Sn4S3Se5 in Cm, bismuth replacing tin (Bi_Sn) (site 3 of 4), 25% Bi-doped
functional: PBE+D3(BJ)
a-axis lattice constant: 24.62 Å
b-axis length: 3.791 Å
unit-cell edge length c: 6.656 Å
mean distance between the dopant and its 6 nearest neighbours: 2.837 Å
volumetric strain based on volume per atom: 1.869 %

TiWAl4 in Amm2
functional: PBEsol
a-axis lattice constant: 4.023 Å
b-axis length: 3.819 Å
unit-cell edge length c: 11.86 Å
ρ: 6.192 g/cm^3
mean nearest-neighbour (NN) spacing: 2.671 Å
shortest interatomic distance: 2.652 Å

kesterite-type Cu2ZnSnS4
functional: PBEsol
a-axis lattice constant: 5.381 Å
unit-cell edge length c: 10.75 Å
experiment: a = 5.428 Å (kesterite)

Si5GeN8 in Pm
functional: r2SCAN
a-axis lattice constant: 7.659 Å
b-axis length: 2.933 Å
unit-cell edge length c: 7.685 Å

ThWB4 in Cmmm
functional: r2SCAN
a-axis lattice constant: 7.510 Å
b-axis length: 9.654 Å
unit-cell edge length c: 3.763 Å
ρ: 11.18 g/cm^3
mean nearest-neighbour (NN) spacing: 2.060 Å
average nearest-neighbor distance around Th (CN = 18): 2.915 Å
experiment: density = 11.25 g/cm³ (X-ray density, X-ray diffraction)

trirutile Fe2TeO6, selenium replacing tellurium (Se_Te), substituted fraction x = 1/4
functional: PBE
remark: not the ground state
a-axis lattice constant: 4.660 Å
unit-cell edge length c: 8.943 Å
mean distance between the dopant and its 6 nearest neighbours: 1.946 Å
volumetric strain based on volume per atom: -0.900 %

Ti2SiGe in P-6m2, As substituting for Ge, 25% As
functional: PBEsol
a-axis lattice constant: 3.499 Å
unit-cell edge length c: 6.391 Å
mean distance between the dopant and its 6 nearest neighbours: 2.577 Å
volumetric strain based on volume per atom: -0.002 %

InGaSe2 in P-3m1, under -1.2% of biaxial strain in the (0001) plane
functional: PBE+D3(BJ)
a-axis lattice constant: 3.847 Å
unit-cell edge length c: 16.49 Å

half-Heusler MnPtSb
functional: PBE
a-axis lattice constant: 6.230 Å
experiment: a = 6.201 Å

Ge3Si13 in Cm
functional: PBEsol
a-axis lattice constant: 25.41 Å
b-axis length: 3.882 Å
unit-cell edge length c: 6.711 Å
lattice parameter β (conventional cell): 95.00 deg

rutile MoO2 in P42/mnm, tantalum replacing molybdenum (Ta_Mo), substituted fraction x = 1/8
functional: PBE
a-axis lattice constant: 4.704 Å
unit-cell edge length c: 3.185 Å
mean distance between the dopant and its 6 nearest neighbours: 2.011 Å
volumetric strain based on volume per atom: 0.964 %

PtSeTe in P-3m1, Rh substituting for Pt (next to 6 Te), 1 in 8
functional: PBE
a-axis lattice constant: 3.939 Å
unit-cell edge length c: 10.47 Å
mean distance between the dopant and its 6 nearest neighbours: 2.646 Å
volumetric strain based on volume per atom: -0.503 %

rock-salt PbSe
functional: PBEsol
a-axis lattice constant: 6.104 Å
ρ: 8.359 g/cm^3
mean nearest-neighbour (NN) spacing: 3.052 Å
average nearest-neighbor distance around Se (CN = 6): 3.052 Å
experiment: a = 6.117 Å (cubic), density = 8.1 g/cm³ (300 K)

SnGe2 in P3m1
functional: r2SCAN
a-axis lattice constant: 4.233 Å
unit-cell edge length c: 10.37 Å

Zr2CN in R-3m, niobium replacing zirconium (Nb_Zr), substituted fraction x = 1/14
functional: r2SCAN
a-axis lattice constant: 3.277 Å
unit-cell edge length c: 16.09 Å
mean distance between the dopant and its 6 nearest neighbours: 2.294 Å
volumetric strain based on volume per atom: -0.973 %

Ga3Al2As3Sb2 in I-4m2
functional: PBE
a-axis lattice constant: 4.204 Å
unit-cell edge length c: 29.62 Å
ρ: 4.640 g/cm^3
mean nearest-neighbour (NN) spacing: 2.547 Å
shortest interatomic distance: 2.520 Å

Ge2SiC in Pmm2, B substituting for C, 1 in 8
functional: PBE
a-axis lattice constant: 3.323 Å
b-axis length: 3.722 Å
unit-cell edge length c: 5.353 Å
mean distance between the dopant and its 4 nearest neighbours: 2.090 Å
volumetric strain based on volume per atom: 0.885 %

ZnAl4HfN6 in Cm
functional: PBEsol
a-axis lattice constant: 5.578 Å
b-axis length: 9.669 Å
unit-cell edge length c: 5.035 Å
lattice parameter β (conventional cell): 90.06 deg

Mg2TiGeO6 in R3, Al substituting for Ti, 1 in 4
functional: PBEsol
a-axis lattice constant: 5.003 Å
unit-cell edge length c: 13.74 Å
mean distance between the dopant and its 6 nearest neighbours: 1.927 Å
volumetric strain based on volume per atom: -0.723 %

HfSe2, atomically thin sheet
functional: PBEsol
a-axis lattice constant: 3.712 Å
mean nearest-neighbour (NN) spacing: 2.658 Å
separation of the outermost nuclei along the surface normal: 3.146 Å
average nearest-neighbor distance around Se (CN = 3): 2.658 Å

β1-Cu3Al in Fm-3m
functional: PBE
a-axis lattice constant: 5.857 Å
ρ: 7.196 g/cm^3
mean nearest-neighbour (NN) spacing: 2.536 Å
average nearest-neighbor distance around Cu (CN = 8): 2.536 Å
experiment: a = 5.84 Å (β1, BiF3 type, listed for 300-600 C)

TiCuAl4 in I4/mmm, germanium replacing aluminum (Ge_Al), 6.25% Ge-doped
functional: PBEsol
a-axis lattice constant: 6.295 Å
unit-cell edge length c: 5.499 Å
mean distance between the dopant and its 6 nearest neighbours: 2.655 Å
volumetric strain based on volume per atom: -0.728 %

Mg8S6SeTe in Cm, aluminum replacing magnesium (Al_Mg) (site 6 of 8), 6.25% Al-doped
functional: PBEsol
a-axis lattice constant: 27.32 Å
b-axis length: 4.113 Å
unit-cell edge length c: 7.107 Å
mean distance between the dopant and its 4 nearest neighbours: 2.340 Å
volumetric strain based on volume per atom: -0.180 %

SrAuSi3 in I4mm, indium replacing gold (In_Au), substituted fraction x = 1/5
functional: PBEsol
a-axis lattice constant: 4.464 Å
unit-cell edge length c: 9.776 Å
mean distance between the dopant and its 5 nearest neighbours: 2.671 Å
volumetric strain based on volume per atom: 2.398 %

ScInN2 in I41/amd
functional: PBEsol
a-axis lattice constant: 4.584 Å
unit-cell edge length c: 9.079 Å

Ti2Pt3Se10 in P-3m1, aluminum replacing platinum (Al_Pt) (site 1 of 2), 16.7% Al-doped
functional: PBE+D3(BJ)
a-axis lattice constant: 3.657 Å
unit-cell edge length c: 26.65 Å
mean distance between the dopant and its 6 nearest neighbours: 2.552 Å
volumetric strain based on volume per atom: 0.053 %

CdHgTe2 in P-4m2, bismuth replacing mercury (Bi_Hg), substituted fraction x = 1/8
functional: PBE
a-axis lattice constant: 4.754 Å
unit-cell edge length c: 6.621 Å
mean distance between the dopant and its 4 nearest neighbours: 3.067 Å
volumetric strain based on volume per atom: 2.197 %

1T-TiS2 in P-3m1, Al substituting for Ti, 1 in 9
functional: r2SCAN+D3(BJ)
a-axis lattice constant: 3.406 Å
unit-cell edge length c: 5.620 Å
mean distance between the dopant and its 6 nearest neighbours: 2.396 Å
volumetric strain based on volume per atom: -0.969 %

Li2BiSbO6 in Amm2
functional: PBE
a-axis lattice constant: 5.938 Å
b-axis length: 7.090 Å
unit-cell edge length c: 7.453 Å
ρ: 4.663 g/cm^3
mean nearest-neighbour (NN) spacing: 1.951 Å
average nearest-neighbor distance around Sb (CN = 5): 1.992 Å

Eu2STe in P4/mmm
functional: PBE
a-axis lattice constant: 4.397 Å
unit-cell edge length c: 6.232 Å
ρ: 6.389 g/cm^3
mean nearest-neighbour (NN) spacing: 3.109 Å
shortest interatomic distance: 3.109 Å

defect chalcopyrite CdGa2S4 in I-4, phosphorus replacing sulfur (P_S), substituted fraction x = 1/20
functional: PBEsol
a-axis lattice constant: 5.526 Å
unit-cell edge length c: 10.22 Å
mean distance between the dopant and its 3 nearest neighbours: 2.378 Å
volumetric strain based on volume per atom: 0.465 %

NiAl3 in Pnma, Ga substituting for Al (9-fold site), 4.17% Ga
functional: PBE
a-axis lattice constant: 6.589 Å
b-axis length: 7.401 Å
unit-cell edge length c: 4.842 Å
mean distance between the dopant and its 9 nearest neighbours: 2.748 Å
volumetric strain based on volume per atom: 0.222 %